Calculated properties

With SevenNet-l3i5 (machine-learned potential), we obtain for Ru$_2$PtAl$_3$ (P4/mmm, tetragonal) an atomic volume of 13.8 Å^3/atom.

Calculations on CoNi$_3$Ag$_4$ (R3m, rhombohedral) with PBEsol yield an atomic volume of 13.6 Å^3/atom.

Calculations on FeGaAl (I4mm, tetragonal) (at 4 GPa) with r2SCAN+rVV10 yield an atomic volume of 12.1 Å^3/atom.

Calculations on C$_{40}$H$_{60}$N$_2$O$_6$ (P$\bar{1}$, triclinic) (at 4 GPa) with PET-OMAD-S+D3(BJ) (machine-learned potential) yield an atomic volume of 6.5 Å^3/atom. In the lab, C40H60N2O6 (P-1) at ambient pressure shows a volume of 8.25 Å³/atom (120 K, diffraction).

With r2SCAN, we obtain for Ni$_5$Co$_2$Sn (I4/mmm, tetragonal) (at 10 GPa) an atomic volume of 11.1 Å^3/atom.

Calculations on MoRu$_5$ (Cmmm, orthorhombic) (-1% biaxial strain in the (001) plane) with r2SCAN yield an atomic volume of 13.8 Å^3/atom.

With r2SCAN, we obtain for KV$_2$S$_2$O (P4/mmm, tetragonal) (+1.6% biaxial strain in the (001) plane) an atomic volume of 18.6 Å^3/atom.

With r2SCAN, we obtain for WNiP (P$\bar{6}$2m, hexagonal) (-3.6% uniaxial strain along [0001]) an atomic volume of 12.0 Å^3/atom.

Calculations on Fe$_{14}$AlSn (Cmmm, orthorhombic) (-1% biaxial strain in the (010) plane) with r2SCAN (remark: doubtful) yield an atomic volume of 12.3 Å^3/atom.

Calculations on CaVO2H (P4/mmm) with SevenNet-l3i5 (machine-learned potential) (remark: doubtful: it relaxed to a cell whose proportions differ from the given one's by over 8%) yield an atomic volume of 11.3 Å^3/atom.

Calculations on RbMg$_4$Sb$_3$ (P4/mmm, tetragonal) with r2SCAN yield an atomic volume of 31.3 Å^3/atom.

With PET-OMAD-S (machine-learned potential), we obtain for Pb4Cd2TeSSe4 (C2) (-1.6% biaxial strain in the (100) plane) an atomic volume of 26.4 Å^3/atom.

With EAM (force field), we obtain for Co$_5$Pd$_4$Ni (P3m1, trigonal) (+1% uniaxial strain along [1-100]) an atomic volume of 12.8 Å^3/atom.

With r2SCAN+rVV10, we obtain for Ni5PdIn9 (P31m) an atomic volume of 17.8 Å^3/atom.

Calculations on C8H7BrO2Ru (P-1) (at 6 GPa) with r2SCAN+rVV10 yield an atomic volume of 9.2 Å^3/atom. As measured, C8H7BrO2Ru (P-1) at ambient pressure has a volume of 12.71 Å³/atom (298 K, diffraction).

Calculations on Pd$_3$Al (Fm$\bar{3}$m, cubic) with r2SCAN yield an atomic volume of 14.6 Å^3/atom.

Calculations on Hf$_2$V$_2$C$_3$N (R$\bar{3}$m, rhombohedral) with vdW-DF2 yield an atomic volume of 11.2 Å^3/atom.

Calculations on C$_4$H$_5$BrClN$_3$ (P$\bar{1}$, triclinic) (at 1.5 GPa) with r2SCAN+rVV10 yield an atomic volume of 10.7 Å^3/atom. Experimentally, C4H5BrClN3 (P-1) at ambient pressure has a volume of 11.97 Å³/atom (158 K, diffraction).

With PBEsol, we obtain for Nb$_3$IrPdIn$_3$ (P$\bar{6}$, hexagonal) an atomic volume of 18.1 Å^3/atom.

With r2SCAN+D3(BJ), we obtain for C$_6$H$_{16}$Al$_2$Cl$_4$N$_2$ (P$\bar{1}$, triclinic) (-0.5% uniaxial strain along [010]) an atomic volume of 11.2 Å^3/atom.

Calculations on N-Nb2O5 (C2/m) with PBEsol yield an atomic volume of 14.0 Å^3/atom. Measurements on Nb2O5 (C2/c) find a volume of 11.91 Å³/atom (diffraction).

Calculations on delafossite LaCuO$_2$ (R$\bar{3}$m, rhombohedral) (-1.6% biaxial strain in the (10-10) plane) with PBEsol yield an atomic volume of 17.4 Å^3/atom. As measured, unstrained LaCuO2 (R-3m) has a volume of 18.10 Å³/atom (diffraction).

Calculations on BeTe (F-43m) (-2.4% uniaxial strain along [110]) with PBEsol yield an atomic volume of 21.7 Å^3/atom.

Calculations on Ag$_2$CdSiSeTe$_3$ (Cm, monoclinic) (Cm order with 50% unlike pairs) with r2SCAN yield an atomic volume of 30.0 Å^3/atom.

With MACE-MPA-0 (machine-learned potential), we obtain for Tl$_2$MnGeTe$_4$ (I$\bar{4}$2m, tetragonal) an atomic volume of 33.0 Å^3/atom. Experiment gives it a volume of 30.70 Å³/atom (175 K, diffraction).

With rVV10, we obtain for C4H12F4O2Se2Sn2 (P-1) (at 2 GPa) an atomic volume of 10.8 Å^3/atom.

Calculations on Ba$_2$HgSbBi (Cmc2$_1$, orthorhombic) with SevenNet-l3i5 (machine-learned potential) yield an atomic volume of 40.9 Å^3/atom.

With PET-OMat-S (machine-learned potential), we obtain for BiGaN2 (P3m1) (at 3 GPa) an atomic volume of 15.8 Å^3/atom.

Calculations on Al$_2$Ga$_5$N$_4$As$_3$ (Imm2, orthorhombic) with rev-vdW-DF2 yield an atomic volume of 15.7 Å^3/atom.

With r2SCAN, we obtain for HfTa$_2$Se$_4$ (C2/m, monoclinic) an atomic volume of 20.7 Å^3/atom.

Calculations on TiRhP (Pnma, orthorhombic) with HSE06 yield an atomic volume of 13.4 Å^3/atom.

Calculations on KCdCrBr$_6$ (P312, trigonal) (-1% biaxial strain in the (0001) plane) with r2SCAN yield an atomic volume of 32.6 Å^3/atom.